{"formula": "P₂ScTi", "sg": "No. 166", "case": "external pressure of 20 GPa", "xc": "DFT-LDA", "calculated band gap [eV]": 0.00}
{"formula": "O₂Sr", "sg": "No. 63", "case": "ε_biax = +2% in the (001) plane", "xc": "r²SCAN+D3(BJ)", "volume [Å³ per atom]": 17.7, "lab value": "unstrained O2Sr (I4/mmm): volume = 13.76 Å³/atom (diffraction)"}
{"formula": "Fe₂NiPt₅", "sg": "No. 139", "case": "ε_biax = -3.6% in the (001) plane, all other strains zero", "xc": "DFT (PBEsol)", "density of states within about 0.2 eV of the Fermi level [states/eV per atom]": 1.069, "spin polarisation near the Fermi level [%]": -56.41, "largest spin moment on one atom [μB]": 3.026, "energy relative to the unstrained cell [meV/atom]": 70.14, "mean in-plane stress, positive in tension [GPa]": -25.02}
{"formula": "Pb4CdSTe4", "sg": "R3m", "xc": "r2SCAN meta-GGA", "volume [Å³ per atom]": 31.7}
{"formula": "Al₄AsPSb₂", "sg": "No. 38", "xc": "TM", "volume [Å³ per atom]": 25.0}
{"formula": "AgBr₂Rb", "sg": "No. 166", "xc": "r2SCAN meta-GGA", "static dielectric constant": 8.0}
{"formula": "SrCuAg", "sg": "P-6m2", "xc": "optB88-vdW", "lowest optical phonon at the zone centre (negative if imaginary) [cm⁻¹]": 93.10}
{"formula": "C₃InLuN₆", "sg": "No. 161", "xc": "HSE06 hybrid DFT", "calculated band gap [eV]": 4.09}
{"formula": "BCoFe", "sg": "No. 46", "xc": "HSE06 hybrid DFT", "remark": "doubtful", "formation energy [eV per atom]": -0.19}
{"formula": "CuIn2AsS2", "sg": "I-4m2", "xc": "HSE06 hybrid DFT", "calculated smallest direct gap [eV]": 0.662}
{"formula": "Al₅Cu₄Ru", "sg": "No. 123", "xc": "MACE-MPA-0 (machine-learned potential)", "volume [Å³ per atom]": 13.3}
{"formula": "Si₂V", "sg": "No. 70", "xc": "HSE06 hybrid DFT", "lowest optical phonon at the zone centre (negative if imaginary) [cm⁻¹]": 213.9}
{"formula": "As₃In₄N", "sg": "No. 156", "xc": "MACE-MPA-0 (machine-learned potential)", "remark": "without LO-TO splitting", "highest zone-center phonon [cm⁻¹]": 502}
{"formula": "S₅Sn₄", "sg": "No. 87", "xc": "HSEsol", "calculated band gap [eV]": 0.00}
{"formula": "Ta2RuAl", "sg": "Immm", "case": "on the lattice of Mo2RuAl", "xc": "MS2", "calculated band gap [eV]": 0.00}
{"formula": "CSi₂Ta₂Y", "sg": "No. 123", "xc": "SCAN+rVV10", "formation energy [eV per atom]": -0.57}